First-principles data

formula  space group  theory  result  measured
BaCuScSe3  C2/m  HSEsol  total magnetic moment per atom 0.00 μ_B/atom  -
Mo2Cl3F3  Cmcm  r2SCAN+rVV10  D_calc 3.79 g/cm3; E_hull (compound itself excluded from the hull) 30 meV per atom; energy of cohesion 4.24 eV/atom  -
Rb4Cu4Br8Cl3  Cmmm  r2SCAN+rVV10  largest atomic magnetic moment 0.25 μ_B; magnetisation μ0M 0.01 T; absolute spin polarisation at the Fermi level 19 %; energetic preference for ferromagnetism over the lowest-lying alternative ordering 6 meV per magnetic atom  -
vanadium dioxide  Pbcn  r2SCAN  D_calc 4.74 g/cm3; E_hull (compound itself excluded from the hull) -3 meV per atom; energy of cohesion 6.06 eV/atom; DOS at the Fermi level 0.14 per eV per atom  VO2 (P21/c): cohesive energy = 5.96 eV per atom (heats of formation); VO2 (monoclinic, P21/c): density = 4.65 g/cm³ (X-ray density)
ordered Cs0.5K0.5SnF3  Fm-3m  r2SCAN  enthalpy of formation -2.53 eV/atom  -
Na2FeAuAs2  P-4m2  HSE06  calculated smallest direct gap 1.04 eV  -
pentlandite-type Co8FeS8  -  r2SCAN  volume 13.4 A^3/atom  -
Sr2Cu2NiO2S2  I4/mmm  r2SCAN  volume 15.4 A^3/atom  volume = 15.51 Å³/atom (diffraction)